First-principles data

Crystal & Space group & Case & Functional & Remark & Result & experiment \\
\hline
Ga6Sb4AsP & Cm & - & DFT (PBEsol) & - & energy relative to the composition-weighted average of Ga$_{3}$Sb$_{2}$As and Ga$_{3}$Sb$_{2}$P in their Imm2 forms 0.553 meV per atom & - \\
CuAl & No. 187 & Li$_\text{Cu}$, 1 in 18 & DFT (PBE) & - & density of states within about 0.4 eV of the Fermi energy 0.269 states/eV per atom & - \\
SnSeS & Imma & neutral S vacancy, 24-atom cell, from the pure elements & MACE-MPA-0 (machine-learned potential) & doubtful & formation energy 1.08 eV & - \\
TiVO$_{4}$ & No. 113 & Ta$_\text{V}$, 1 in 4 & r2SCAN meta-GGA & - & density of states within about 0.4 eV of the Fermi energy 0.202 states/eV per atom; spin polarization near E$_{F}$ 99.63 %; net μ$_{spin}$ per cell 4 μB; maximum atom-resolved spin moment 1.332 μB & - \\
InGaZnO4 & R3m & (11-20) surface, 6.6 Å film & DFT (PBEsol) & - & γ$_{surf}$ 1.09 J m⁻² & - \\
HfZr$_{3}$CN$_{3}$ & No. 47 & neutral N$_\text{C}$, 32-atom cell, from the pure elements & DFT (PBEsol) & - & formation energy -1.78 eV & - \\
wurtzite MgO & P63mc & (11-20) surface, 6.6 Å film & r²SCAN+D4 & - & computed E$_{g}$^dir 3.713 eV & bulk MgO (Fm-3m): band gap = 7.8 eV \\
WP2 & C2/m & - & DFT-LDA & - & density of states within about 0.2 eV of the Fermi energy 0.289 states/eV per atom & - \\